- Co2S (space group Cmcm, No. 63): r2SCAN+D3(BJ) V/N 13.5 Å3/atom
- Al3In3Se2S4 (space group P1, No. 1): SOGGA V/N 20.5 Å3/atom
- TiPtS4 (space group P-3m1, No. 164): r2SCAN+rVV10 V/N 19.3 Å3/atom
- bismuth disulfide (BiS2) (space group C2/m, No. 12), uniaxial strain ε = -1.6% along [001]: rev-vdW-DF2 V/N 23.7 Å3/atom
- MnFeGe (space group Pmmn, No. 59), at 2 GPa: DFT-PBEsol V/N 12.4 Å3/atom
- CuPTe3 (space group P42/mnm): DFT-PBEsol V/N 26.2 Å3/atom
- Cs2KGaF6 (space group Fm-3m): DFT-r2SCAN V/N 18.1 Å3/atom
- CuGaOSe (space group P3m1, No. 156), at 10 GPa: MACE-MPA-0 (machine-learned potential) V/N 15.3 Å3/atom
- TiPt2S6 (space group R-3, No. 148), at 3 GPa: r2SCAN+D3(BJ) V/N 17.9 Å3/atom
- Ag4Au4Al (space group Cm): DFT-r2SCAN V/N 17.1 Å3/atom
- Ca2MgAuN (space group P4/mmm, No. 123): DFT-r2SCAN V/N 19.8 Å3/atom
- WNi8 (space group I4/mmm, No. 139): r2SCAN+rVV10 V/N 10.8 Å3/atom
- BaMn2F6 (space group P-31m, No. 162), parallel spin alignment: DFT-PBEsol V/N 16.3 Å3/atom
- Cd3SeTe2 (space group C222, No. 21): DFT-PBEsol (remark: doubtful) V/N 28.3 Å3/atom
- BeMgHgSe3 (space group Cm): DFT-PBEsol V/N 23.4 Å3/atom
- MgCd2Sc6In3 (space group C2/m): DFT-PBEsol V/N 21.5 Å3/atom
- monoclinic disilver carbonate, uniaxial strain ε = +2% along [001]: DFT-PBEsol (remark: doubtful: it relaxed to a cell whose proportions differ from the given one's by over 8%) V/N 12.4 Å3/atom [lab value: unstrained Ag2CO3 (P21/m): volume 12.57 Å³/atom (diffraction)]
- Ru2NiCuAl2 (space group P4mm, No. 99), uniaxial strain ε = -0.5% along [100]: DFT-r2SCAN V/N 12.6 Å3/atom
- Mn4SiC2As (space group P-6m2, No. 187): PET-OMat-S (machine-learned potential) (remark: not the ground state) V/N 11.1 Å3/atom
- FeRh2In (space group P4/mmm, No. 123), ordered P4/mmm structure with 67% unlike-atom pairs: PET-OMat-S (machine-learned potential) V/N 15.3 Å3/atom
- iodotrifluoromethane (CIF3) (space group Cmc21, No. 36): BEEF-vdW V/N 21.8 Å3/atom
- Al5SiS4 (space group I4/m), at 8 GPa: DFT (LDA) V/N 15.3 Å3/atom
- FeNi2B (space group Pnma, No. 62): DFT-PBEsol V/N 9.3 Å3/atom
- VMnFeGa (space group F-43m, No. 216), uniaxial strain ε = +3.6% along [111]: DFT-r2SCAN (remark: doubtful) V/N 13.6 Å3/atom
- BaSr2MgTe4 (space group P2/m, No. 10): DFT-r2SCAN V/N 36.7 Å3/atom
- Fe3Co2PdNi6 (space group Pmm2): EAM (force field) V/N 11.5 Å3/atom
- C4H4Cl2 (space group P-1), at 3 GPa: rVV10 V/N 11.0 Å3/atom
- Ba3LiMg4 (space group P4/mmm, No. 123): PET-MAD-S 1.6 (machine-learned potential) V/N 36.3 Å3/atom
- Hf4CoP (space group P4/mcc): DFT-PBEsol V/N 17.5 Å3/atom
- TaRh (space group Pmma): DFT-r2SCAN V/N 15.6 Å3/atom
- cobalt metagermanate (CoGeO3) (space group Cmcm, No. 63): CHGNet 0.3.0 (machine-learned potential) (remark: not the ground state) V/N 9.8 Å3/atom [lab value: CoGeO3 (C2/c): volume 11.11 Å³/atom (diffraction)]
- calcium wolframate (CaWO4) (space group R-3m, No. 166): DFT-PBEsol V/N 11.1 Å3/atom [lab value: CaWO4 (I41/a): volume 13.03 Å³/atom (diffraction)]